r2SCAN gives the (102) surface of Cu₃BSe₄ [I-42m] a surface energy of 0.44 J/m². HSE06 gives Na5BiO5 [C2/m] a calculated band gap of 2.46 eV. HSE06 predicts that ZrSi₂O₆ [C2/c] has a calculated least direct gap of 5.92 eV. r2SCAN predicts that Y₁₆VRh₁₅ [Fm-3m] has a formation energy of -0.81 eV per atom. r²SCAN+U predicts that MnVO₄ [Imma] has a shear modulus of 72 GPa and a Young's modulus of 182 GPa. r²SCAN+rVV10 predicts that Zr₂ON₂ [C2/m] has a magnetic moment of 0.00 μB per atom. r²SCAN+rVV10 predicts that the (210) surface of HgCd4Te5 [I-4] has an ionization energy of 5.41 eV. r²SCAN+rVV10 predicts that WAl₃₁Bi₁₆P₁₆ [C2] has a bulk modulus of 67 GPa. r2SCAN predicts that a dilute solid solution of germanium in Hf₅CN₄ [R-3m] has a heat of solution of Ge of 2.56 eV, a heat of solution of Ge at saturation of 3.19 eV and a change of volume by one atom of Ge of 15.0 Å³. B3LYP gives Ag2AlBS4 [I-4] a magnetic moment of 0.00 μB per atom. HSE06 predicts that LiBC₄N₄ [P-43m] has a calculated band gap of 8.02 eV. r2SCAN predicts that the (110) surface of YPd₂Si [Pnma] has a work function of 3.98 eV. r2SCAN gives the (100) surface of VO(SeO3) [P21/c] an ionization energy of 5.88 eV. r2SCAN predicts that Ti2IrB2 [Pnnm] has a volume of 11.1 Å³ per atom. r2SCAN predicts that ErZr₂Sn [Cmcm] (remark: 4f moments left out) has a magnetic moment of 0.00 μB per atom. r²SCAN+U+rVV10 predicts that MgW₂O₆ [Pmn2₁] has a density of 7.87 g/cm³ and an energy above competing phases of 139 meV/atom. r2SCAN predicts that Mo₃Mn₃B₄ [Amm2] has a density of 8.02 g/cm³, an energy above competing phases of 25 meV/atom, a cohesive energy of 5.58 eV/atom and a states at Fermi level of 0.31 per eV per atom. r²SCAN+rVV10 gives the (100) surface of antiperovskite La₃InO a surface energy of 1.07 J/m². HSE06 predicts that Sr₂La₈GeSi₅O₂₆ [P1] has a calculated band gap of 6.27 eV. r2SCAN gives the (111) surface of AgSi₂₆C₂₇ [F-43m] a surface energy of 3.34 J/m². r²SCAN+rVV10 predicts that the (110) surface of Ag₂InGaTe₂Se₂ [C2] has a surface energy of 0.39 J/m². r²SCANh predicts that a neutral N vacancy in wurtzite AlN [P63mc] (N-rich) has a formation energy of 6.77 eV. PBEsol predicts that Hg₄CdTeSe₄ [I-4m2] has a mean surface energy of the equilibrium shape of 0.21 J/m², a share of the equilibrium shape on its main form of face of 35 %, a flatness of the equilibrium shape of 1.25, an elongation of the equilibrium shape of 1, a sphericity of the equilibrium shape of 0.92 and a formation energy of a 5 nm particle of -0.208 eV per atom. r²SCAN+rVV10 predicts that ordered MgTe₀.₇₅S₀.₂₅ [Pmm2] has a bulk modulus of 43 GPa. r2SCAN predicts that the (0001) surface of Hf₃C₂Sb [P6₃/mmc] has an adsorption energy of F by r2SCAN of -3.259 eV. r2SCAN gives the (010) surface of NiPd₂Te₂ [Ibam] (without spin polarization) a surface energy of 0.19 J/m². r2SCAN gives Sm₆MoO₁₂ [R-3] a density of 7.18 g/cm³ and an energy above competing phases of 5 meV/atom. r2SCAN predicts that ZrMn₂ [P6₃/mmc] has a magnetic moment of 0.00 μB per atom. HSE06 gives ordered Mg₀.₂Zn₀.₈O [P3m1] a calculated least direct gap of 2.74 eV. Experimentally, Mg0.2Zn0.8O (alloy, Fm-3m) has a smallest direct gap of 4.73 eV (film, abstract says band gap). r2SCAN gives Hf2NbMn8Al [P3m1] a density of 8.49 g/cm³, an energy above competing phases of 35 meV/atom, a cohesive energy of 4.19 eV/atom and a states at Fermi level of 0.73 per eV per atom. r2SCAN gives Dy2Cd3 [Cmcm] a formation energy of -0.35 eV per atom. r2SCAN predicts that SrCaLaSbO₆ [P-1] has a formation energy of -2.84 eV per atom.